MACE-MPA-0 (machine-learned potential) run on CsTiTeSe (Pmm2) (remark: without LO-TO splitting) finished: ω_max(Γ) = 184 cm⁻¹
GGA-PBEsol run on cristobalite-type BPO4 (I-4), on the lattice of BAsO4 (remark: without LO-TO splitting) finished: ω_max(Γ) = 1108 cm⁻¹
PET-OMat-S (machine-learned potential) run on Cr₃Re (P4/mmm) (remark: without LO-TO splitting) finished: ω_max(Γ) = 301 cm⁻¹
SevenNet-l3i5+D3(BJ) (machine-learned potential) run on K₂CdF₂Br₂ (P4/mmm) (remark: without LO-TO splitting) finished: ω_max(Γ) = 348 cm⁻¹
GGA-PBEsol run on zinc blende Si₀.₅Ge₀.₅, biaxially strained by -0.5% in the (001) plane (remark: without LO-TO splitting) finished: ω_max(Γ) = 410 cm⁻¹; vs expt.: Si0.5Ge0.5 (diamond-type random alloy, Fd-3m): highest zone-centre phonon 490 cm⁻¹ (film, 300 K, Raman scattering)
GGA-PBE run on ordered Hf₀.₅Ti₀.₅O₂ (P4̄m2) (remark: without LO-TO splitting) finished: ω_max(Γ) = 676 cm⁻¹
GFN1-xTB (tight binding) run on ordered AlP₀.₇₅As₀.₂₅ (Cm) (remark: without LO-TO splitting) finished: ω_max(Γ) = 395 cm⁻¹
SevenNet-l3i5 (machine-learned potential) run on Sr₂HfZrO₆ (I4/m) (remark: without LO-TO splitting) finished: ω_max(Γ) = 794 cm⁻¹